Calculated properties

| crystal | space group | case | theory | remark | result | expt. |
|---|---|---|---|---|---|---|
| TiCl3 | C2/c | - | rVV10 | - | volume 22.9 Å³ per atom | volume = 23.45 Å³/atom (diffraction) |
| (100) beta-NaFeO2-type MgSnN2 surface | - | 5.9 Å slab | PBEsol | - | electron affinity 4.41 eV | - |
| (100) KTlSe2 surface | I4/mcm, tetragonal | 12.0 Å slab | LDA | doubtful: it includes the strain energy of another functional's geometry | surface energy 0.28 J/m² | - |
| (010) Ba2GeNAs surface | P2_1/m, monoclinic | 6.3 Å slab | PET-MAD-S 1.6 (machine-learned potential) | - | surface energy 0.44 J/m² | - |
| (110) TaMo surface | I4/mmm, tetragonal | 4.8 Å slab | HSE06 | - | calculated band gap 0.00 eV | - |
| (11-20) TlCdAsBr6 surface | P312, trigonal | 3.5 Å slab | LDA | - | electron affinity 4.52 eV | - |
| (110) ScZrZn2 surface | P4/mmm, tetragonal | 9.2 Å slab | r²SCAN | - | calculated band gap 0.00 eV | - |
| (11-20) CdTiTeO6 surface | P312, trigonal | 10.3 Å slab | HSE06 | - | calculated band gap 3.70 eV | - |
| Mg2ScTi3S8 | R-3m, rhombohedral | Se_S (next to 1 Mg and 3 Ti), site fraction 1/16 | r²SCAN+SOC | doubtful: the average over energy may be far from the value at the Fermi level itself, and can even change the other way | density of states within about 0.4 eV of the Fermi level 0.638 states/eV per atom | - |
| alpha-AgGaO2 | - | Cr_Ga, 14.3% Cr-doped | HLE16 | - | net spin moment of the cell 3.001 μB; largest spin moment on one atom 3.282 μB | - |
| MgCd2Hg2Te5 | Imm2, orthorhombic | - | r²SCAN | - | formation energy -0.51 eV per atom | - |
| Y3NbRu4 | P4/mmm | (110) surface, 6.9 Å film | PBEsol | - | work function 3.91 eV | - |
| half-Heusler ZrNiGe | F-43m | - | PBE0 | - | calculated band gap 1.46 eV | - |
| Mg3RuRh2Sn3 | P-62m, hexagonal | - | PET-OMat-S (machine-learned potential) | - | elastic constant C44 48.42 GPa; Poisson's ratio (Hill average) 0.319; longitudinal speed of sound in a polycrystal 4.594 km/s; transverse speed of sound in a polycrystal 2.369 km/s; elastic Debye temperature 299.5 K | - |
| BaMn2As2 | I4/mmm | - | PBEsol | - | lattice constant a 4.012 Å; lattice constant c 13.02 Å | a = 4.169, c = 13.473 Å (tetragonal ThCr2Si2-type, single crystal, 293 K, single-crystal x-ray diffraction) |
| delta-MoN | P6_3mc, hexagonal | Al_Mo (site 1 of 2), site fraction 1/16 | PBEsol | - | density of states within about 0.4 eV of the Fermi level 0.443 states/eV per atom | - |